[PBE+D3(BJ)] PtS₂ (P-3m1, No. 164) (remark: without LO-TO splitting): highest optical phonon frequency at Γ = 333 cm-1 [lab value: PtS2 (P-3m1): highest zone-centre phonon 343 cm⁻¹ (film, Raman)]
[HSE06@PBE] Pd₃Nb₂Se₈ (Pbam, No. 55), +1% biaxial strain in the (001) plane: calculated direct band gap = 1.213 eV
[DFT-LDA] Nb₃MoCo₁₂ (P4/mmm, No. 123), +2% biaxial strain in the (001) plane: N(E) within ~0.4 eV of E_F = 1.083 states/eV per atom
[GGA-PBEsol] Al₂PSb (R3m, No. 160), -1.5% biaxial strain in the (10-10) plane, other dimensions held: mean nearest-neighbour (NN) spacing = 2.424 Å, shortest bond length from Sb to its first coordination sphere = 2.567 Å, maximum first-shell Sb–neighbour separation r_max = 2.624 Å
[GGA-PBE] cubic BaTiO₃ (Pm-3m, No. 221), +3% biaxial strain in the (001) plane, other dimensions held: strain energy per atom = 24.93 meV per atom, average in-plane stress (tensile positive) = 9.573 GPa
[DFT-LDA] Mo₄IrPt₂Ag (Pmm2, No. 25): V/N = 15 Å³ per atom
[GGA-PBEsol] FePdNiPt (P4/mmm, No. 123), -2.4% biaxial strain in the (001) plane: perpendicular strain ε_⊥ along the (001) normal = 3.019 %
[GGA-PBEsol] MnFeCo₂Ni₄ (C2/m, No. 12), -3.6% uniaxial strain along [001] (remark: doubtful): strain energy per atom = 13.78 meV per atom
[GGA-PBEsol] HfTi₃O₈ (Amm2, No. 38): calculated direct band gap = 3.002 eV
[GGA-PBE] BaSrInTaO₆ (F-43m, No. 216), on the lattice of BaSrDyTaO6: mean nearest-neighbour (NN) spacing = 2.239 Å, ⟨d_NN⟩ (In site, 6-fold coordination) = 2.221 Å
[r²SCAN] In₂AlAs₂Sb (P3m1, No. 156), -2.4% biaxial strain in the (0001) plane: strain energy per atom = 12.61 meV per atom, average in-plane stress (tensile positive) = -3.019 GPa
[GGA-PBE] SnGeO₄ (P-42₁m, No. 113) (remark: doubtful): direction-averaged optical dielectric constant = 4.856, n_∞ (orientational average) = 2.204
[PBE+D4] rock-salt RbF (Fm-3m) (remark: doubtful): directionally averaged hole effective mass (harmonic mean) = 3.198 m_e
[GGA-PBEsol] Ni3Cu3Si2 (Pmm2): V/N = 11 Å³ per atom
[PET-OMat-S (machine-learned potential)] CdInAlO₄ (Imma, No. 74), -1.2% biaxial strain in the (001) plane: V/N = 12 Å³ per atom
[GGA-PBEsol] Ti₅Cr₂N₇ (C2/m, No. 12), C2/m order with 48% unlike pairs: N(E) within ~0.4 eV of E_F = 0.404 states/eV per atom, spin polarization near the Fermi level = -18.89 %, maximum spin magnetic moment on a single atom = 1.703 Bohr magnetons, energy relative to the C2/m ordering with 38% unlike pairs = -5.635 meV per atom
[MACE-MPA-0 (machine-learned potential)] AlNbO₄ (P-4m2, No. 115), at 4 GPa: V/N = 10 Å³ per atom
[GGA-PBEsol] NiFe (P4/nmm, No. 129), -2% biaxial strain in the (110) plane: N(E) within ~0.2 eV of E_F = 0.932 states/eV per atom, mean Fermi velocity ⟨v_F⟩ = 2.941 10⁵ m/s, spin polarization near the Fermi level = -39.36 %, maximum spin magnetic moment on a single atom = 2.515 Bohr magnetons [lab value: unstrained Fe0.5Ni0.5 (alloy, Fm-3m): ordered moment 2.6 μB (for Fe, neutron diffraction and magnetometry)]
[GGA-PBEsol] HfZrTi₂O₈ (Pm, No. 6), -0.75% uniaxial strain along [010]: a = 6.095 Å, lattice parameter b = 3.822 Å, unit-cell parameter c = 9.404 Å, theoretical density = 3.741 g/cm3, mean nearest-neighbour (NN) spacing = 1.889 Å, shortest bond length from Ti to its first coordination sphere = 1.773 Å
[PET-MAD-S 1.6 (machine-learned potential)] Cd8S2Se3Te3 (Pm): compression modulus = 45 GPa
[GGA-PBEsol] NdLaI₄, freestanding sheet: N(E) within ~0.2 eV of E_F = 1.073 states/eV per atom, spin polarization near the Fermi level = 68.07 %, maximum spin magnetic moment on a single atom = 3.416 Bohr magnetons
[GGA-PBEsol] CeO₂ (I4₁/amd, No. 141) (remark: without LO-TO splitting): highest optical phonon frequency at Γ = 474 cm-1 [lab value: CeO2 (cubic fluorite, Fm-3m): highest zone-centre phonon 464 cm⁻¹ (ceramic, 300 K, Raman scattering)]
[PET-OMAD-S (machine-learned potential)] hexagonal close-packed Os: V/N = 14 Å³ per atom [lab value: volume 13.98 Å³/atom (diffraction)]
[GGA-PBEsol] Co₂NiCu (R3m, No. 160), +1.6% biaxial strain in the (10-10) plane: perpendicular strain ε_⊥ along the (10-10) normal = -1.172 %
[r²SCAN] SnPS₃ (Pc, No. 7): m_e* = 0.72 m_e
[PET-MAD-S 1.6 (machine-learned potential)] Sr₂PH (P4/mmm, No. 123): lowest ω_opt(Γ) (< 0 if imaginary) = -37.78 cm-1
[GGA-PBEsol] AlInO₃ (R32, No. 155): heat of formation = -2.3 eV per atom
[GGA-PBE] CoPt3Al6 (P3m1): N(E) within ~0.2 eV of E_F = 0.327 states/eV per atom
[PET-MAD-S 1.6 (machine-learned potential)] ZrVW (Imma, No. 74), -1% biaxial strain in the (001) plane: strain energy per atom = 2.522 meV per atom, average in-plane stress (tensile positive) = -2.338 GPa
[r²SCAN] SnTiWTe₆ (Cm, No. 8): N(E) within ~0.2 eV of E_F = 0.442 states/eV per atom
[GGA-PBE] BaPbTi₂O₆ (I4mm, No. 107), +1% biaxial strain in the (110) plane: V/N = 14 Å³ per atom
[GGA-PBE] alpha-Pt₂Si, +1.5% uniaxial strain along [001], other dimensions held: lowest ω_opt(Γ) (< 0 if imaginary) = 119.2 cm-1